At the DFT-LDA level, ScNbO₄ [P-4m2, #115] (remark: doubtful) shows an electron effective mass of 0.59 electron masses.

At the GGA-PBE level, orthorhombic InS [Pnnm, #58] (input structure in space group 58, Pnnm) (remark: doubtful: it includes the strain energy of another functional's geometry) shows a formation energy of -0.51 eV per atom. In experiments on it, the formation enthalpy is -33 kcal/mol (298 K).

According to r2SCAN meta-GGA, Ag10Cu2Sn3Sb [Pm] (+1.6% uniaxial strain along [010]) has a volume of 18.3 Å³ per atom.

At the LAK level, MoO3 [Pm-3m] (on the lattice of ReO3) shows a calculated smallest direct gap of 1.493 eV. Experiment gives MoO3 (orthorhombic alpha-MoO3, Pnma) a smallest direct gap of 3.2 eV (nanostructure, diffuse reflectance spectroscopy).

According to GGA-PBEsol, a 2D slab of GeSb₂Te₄ (+1.5% in-plane biaxial strain) (remark: doubtful) has an electron affinity of 4.44 eV.

At the SevenNet-l3i5 (machine-learned potential) level, MgCd₂ZnO₄ [P3m1, #156] ((10-10) in-plane biaxial strain of +2.4%) shows an energy relative to the unstrained cell of 7.539 meV/atom and a mean in-plane stress, positive in tension of 3.434 GPa.

At the PET-OMat-S+D3(BJ) (machine-learned potential) level, HgZnTe₂ [R3m, #160] ((11-20) in-plane biaxial strain of -1%) shows a volume of 31.3 Å³ per atom.

At the PET-OMAD-S (machine-learned potential) level, Ta₂TiC₃ [P-3m1, #164] (uniaxial strain ε = -3% along [0001]) shows a volume of 10.5 Å³ per atom.

According to r2SCAN meta-GGA, InAlN₂ [P3m1, #156] has a hole mass (harmonic mean over directions) of 0.490 m_e.

At the HSE06@PBE level, InGa3Al3N7 [Cm] shows a calculated band gap of 3.01 eV.

According to GGA-PBE, rock-salt ScN (remark: without LO-TO splitting) has a highest zone-center phonon of 282 cm⁻¹. When ScN (Fm-3m) is measured, the highest zone-centre phonon is 340.7 cm⁻¹ (film, spectroscopic ellipsometry).

At the DFT-LDA level, ZrTi₂O₆ [C2, #5] (+1.5% (100) biaxial strain, out-of-plane dimension fixed) shows a calculated band gap of 3.52 eV.